Simulation summary

At the PBE level, monoclinic ordered Hg0.25Zn0.75S in Cm, no. 8 shows a volume per atom of 22.2 Å3/atom.
At the PBEsol level, triclinic Mg2CdZnTe4 in P1, no. 1 shows an effective mass of electrons of 0.11 m₀.
At the LDA level, ZrCoBi in F-43m (+4.5% biaxial strain in the (110) plane, other dimensions held) shows a hole effective mass (harmonic mean over directions) of 0.358 m₀.
According to PET-OMat-S (machine-learned potential), CaCu2S2 in I4/mmm has an enthalpy of formation of -0.85 eV/atom.
At the PET-OMAD-S (machine-learned potential) level, cubic PbZrO3 in Pm-3m shows a min. optical phonon freq. at Γ (imag. as negative) of -140.7 cm^-1.
At the PBE+U level, AgMnAlF6 in P42nm shows a volume per atom of 13.4 Å3/atom.
According to PBE, MnZnTi2O6 in R3 (+2.25% shear strain between [1-100] and [11-20]) has a largest local spin magnetic moment μ_spin of 4.230 Bohr magnetons, an E(ε) − E(0) of 1.258 meV atom⁻¹ and a shearing stress (τ) of 1.664 GPa.
According to rev-vdW-DF2, trigonal Ba2Bi2Se5 in P-3m1, no. 164 has a min. optical phonon freq. at Γ (imag. as negative) of 25.45 cm^-1.
At the r2SCAN level, AgGaTe2 in R-3m shows a density of states within about 0.2 eV of the Fermi energy of 0.478 states/eV per atom and an average electron speed at the Fermi level of 7.033 10⁵ m/s.
At the PBEsol level, monoclinic NbTiGa6 in C2/m, no. 12 shows a density ρ of 7.524 g/cm³, a mean NN distance of 2.654 Å, a cell parameter a of 9.495 Å, a b of 3.762 Å, a unit-cell parameter c of 7.530 Å and a conventional unit cell angle β of 113.4 °.
At the WC level, tetragonal CrFePtNi in P4mm, no. 99 shows a net spin moment of 0.87 μB/atom.
According to PET-MAD-S 1.6 (machine-learned potential), tetragonal Rb2PbSnI6 in P4/mmm, no. 123 has a volume per atom of 49.2 Å3/atom.
According to PBEsol, rhombohedral In2GaAlO6 in R3, no. 146 (-0.75% strain applied along the [1-100] axis) has a volume per atom of 10.6 Å3/atom.
According to PBE, hexagonal scandium sesquioxide (Sc2O3) in P6/mmm, no. 191 (remark: without LO-TO splitting) has a highest Γ-point phonon frequency of 699 cm^-1. Measurements on Sc2O3 (Ia-3) find a highest zone-centre phonon of 669 cm⁻¹ (powder, Raman).
At the PET-OMat-S+D3(BJ) (machine-learned potential) level, Al4Te2SeS in P3m1 shows a min. optical phonon freq. at Γ (imag. as negative) of 21.25 cm^-1.
According to optB86b-vdW, Nb2Mo3 in C2/m has a density of states within about 0.2 eV of the Fermi energy of 0.557 states/eV per atom.